Lattice constant c: theory against experiment

6R-CaSi2. In the lab it is 30.4 Å (C12), 30.53 Å (C12), 30.6 Å (C12) and 30.652 Å (6R polytype, hexagonal setting, powder X-ray diffraction with LaB6 standard). Calculations give 29.84 Å with DFT-PBEsol, 30.38 Å with DFT-r2SCAN and 30.35 Å with DFT-PBE.

urea (CH4N2O) (P-421m). In the lab it is 4.684 Å (12 K, diffraction), 4.695 Å (123 K, diffraction), 4.686 Å (293 K, diffraction) and 4.704 Å (293 K, diffraction). Calculations give 4.664 Å with HSE06+D3.

LaNi2P2 (I4/mmm). Measurements give 9.604 Å (295 K, X-ray diffraction), 9.647 Å (room-temperature powder XRD) and 9.632 Å (295 K, X-ray diffraction). Calculations give 9.698 Å with DFT-r2SCAN, 9.503 Å with DFT-PBEsol and 9.652 Å with DFT-PBE.

ZrAl3-type Pd3Tl (I4/mmm). In the lab it is 15.303 Å (X-ray and neutron powder diffraction). Calculations give 15.33 Å with DFT-PBEsol and 15.43 Å with DFT-r2SCAN.

BaAl2Si2O8 (P-3). In the lab it is 7.84 Å (X-ray diffraction). Calculations give 7.84 Å with DFT-PBEsol, 7.814 Å with DFT-r2SCAN and 7.867 Å with DFT-HSE06.

EuCuP (P63/mmc). Measurements give 8.2 Å, 8.16 Å (15 K, powder XRD) and 8.194 Å (300 K, powder XRD). Calculations give 7.941 Å with DFT (LDA) and 8.212 Å with DFT-PBE.

chalcopyrite CuGaTe2 (I-42d). Measurements give 11.93 Å (chalcopyrite, 298 K) and 11.91 Å (experimental value quoted from Hahn et al.). Calculations give 12.02 Å with DFT-r2SCAN, 12.01 Å with PBE0, 11.96 Å with DFT-PBEsol, 11.83 Å with DFT (LDA) and 12.03 Å with DFT-HSE06.

HfFe6Ge6-type GdMn6Ge6. In the lab it is 8.184 Å. Calculations give 8.19 Å with PBE+U.

CuTaN2 (R-3m). In the lab it is 17.438 Å (293 K, diffraction). Calculations give 15.09 Å with DFT-r2SCAN.

CsAgO (I4/mmm). Experiment gives 6.168 Å (diffraction). Calculations give 6.223 Å with DFT-HSE06, 6.196 Å with DFT-r2SCAN, 6.145 Å with DFT-PBEsol and 6.298 Å with DFT-PBE.

CsCrCl3 (P63/mmc). In the lab it is 6.228 Å (hexagonal, CsNiCl3 type). Calculations give 6.03 Å with DFT-PBEsol.

BaHo2PdO5 (P4/mbm). Experiment gives 5.855 Å (diffraction). Calculations give 5.811 Å with DFT-PBEsol.